CaLaRu2Sn2 in P4mm, #99, under biaxial strain of +1.5% in the (001) plane by r²SCAN → a-axis length 4.661 Å, unit cell dimension c 6.913 Å, ρ_calc 6.841 g cm⁻³, average nearest-neighbor distance 2.834 Å, minimum distance from Ru to its nearest neighbors 2.704 Å, maximum first-shell Ru–neighbour separation r_max 2.705 Å
SrAgPO4 in Cmcm, #63 by Hartree-Fock → Debye temperature from elastic constants 361.0 K
InNiBi in F-43m, #216, lattice parameters set to InNiSb values by PBEsol+DMFT → largest persistent d-electron local moment in the paramagnet 0.040 μB, maximum short-time (τ = 0) d-shell moment 0.931 μB, quasiparticle mass enhancement 1/Z 1.139
NaGdSe2 in R-3m, #166, under biaxial strain of -2.4% in the (0001) plane by PET-OMat-S (machine-learned potential) → lowest zone-center optical phonon frequency (negative if imaginary) 106.1 cm-1
WPtCd in P4/nmm, #129 by rev-vdW-DF2 (remark: doubtful: it includes the strain energy of another functional's geometry) → formation energy from the elements -0.1 eV per atom
Zr2S2SeTe in P3m1, #156 by optB88-vdW → volume per atom 26 Å^3/atom
Bi2O2S in Pnnm, #58, under uniaxial strain of +1% in the [001] direction, other dimensions fixed by HSE06 → average nearest-neighbor distance 2.345 Å, minimum distance from S to its nearest neighbors 2.982 Å, maximum first-shell S–neighbour separation r_max 3.913 Å
InB3P2Sb2 in P3m1, #156 by PET-OMat-S (machine-learned potential) → formation energy from the elements 0.3 eV per atom
PtPd2Au in P4/mmm, #123 by HSE06 (remark: without LO-TO splitting) → highest Γ-point phonon frequency 202 cm-1
YTiInGa in F-43m, #216 by PBEsol (remark: not the ground state) → volume per atom 20 Å^3/atom
B1 InSe by PBEsol (remark: without LO-TO splitting) → highest Γ-point phonon frequency 100 cm-1 [experiment: InSe (gamma (layered), R3m): highest zone-centre phonon = 227 cm⁻¹ (Raman)]
CdSnBiSb in I212121, #24 by PBEsol → incompressibility 39 GPa